First-principles data

Nb₄PbSr₂₃O₃₂ in Cm, No. 8 / DFT-r2SCAN / largest atomic moment: 0.41 μB / magnetisation: 0.00 T / lead of parallel spins over the best other order: -6 meV per magnetic atom
Ca6GeO8 in Fm-3m / DFT-r2SCAN / density: 3.53 g/cm³ / energy above competing phases: 71 meV/atom / cohesive energy: 5.56 eV/atom
(1 0 0) BiRhSb surface in P2₁/c, No. 14 / the study of adsorption in BEEF-vdW (on RPBE's structures) / spread of the adsorption energy of H over BEEF-vdW's ensemble: 0.09 eV / spread of the adsorption energy of OOH over BEEF-vdW's ensemble: 0.26 eV / spread of the adsorption energy of H less that of OOH over BEEF-vdW's ensemble: 0.24 eV
Na₂Se₂O₇ in P1̄, No. 2 / r²SCAN+rVV10 / magnetic moment: 0.0 μB/atom
CuGdGe in P6₃/mmc, No. 194 / DFT-r2SCAN / density: 8.29 g/cm³ / energy above competing phases: -64 meV/atom / cohesive energy: 4.65 eV/atom / states at Fermi level: 0.29 per eV per atom
SnTiO₄ in P4̄2₁m, No. 113 / r²SCAN+U / magnetic moment: 0.0 μB/atom
Pd₃SrO₆ in Cmmm, No. 65 / DFT-r2SCAN / bulk modulus: 178 GPa
(0 1 0) Ru₈La₃B₆ surface in Fmmm, No. 69 / DFT-r2SCAN (remark: on the La3Ru2 side of (010), O next to La, H to La and Ru) / barrier to splitting adsorbed H2O in r2SCAN: 0.02 eV / transition-state energy for splitting H2O in r2SCAN: -0.924 eV
potarite (PdHg) in P4/mmm / DFT-r2SCAN / volume: 17 Å³/atom [experiment: volume 16.91 Å³/atom (diffraction)]
ordered Ba₀.₇₅Sr₀.₂₅CrP₂O₈ in C2/m, No. 12 / r²SCAN+U / volume: 13 Å³/atom
Rh₂NiO₄ in I4₁md, No. 109 / r²SCAN+U / density: 7.08 g/cm³ / energy above competing phases: 50 meV/atom
CdGa4As4S in R3m / HSE06+D3 / calculated least direct gap: 1.47 eV / calculated band gap with spin-orbit coupling: 1.36 eV / density: 5.34 g/cm³ / energy above competing phases: 10 meV/atom
Ag16Sn7RuTe8S16 in P1 / r²SCAN+rVV10 / bulk modulus: 39 GPa
Ba11Sr4CdO16 in I4/mmm, (110) surface / DFT-r2SCAN (remark: perhaps lowered by a distortion) / surface energy: 0.9 J/m2
MnZrGe₂ in Pbam, No. 55 / DFT-r2SCAN / magnetic moment: 0.0 μB/atom
Co4Au5 in I4/mmm / DFT-r2SCAN (remark: the magnetic order is undecided) / magnetic moment: 0.0 μB/atom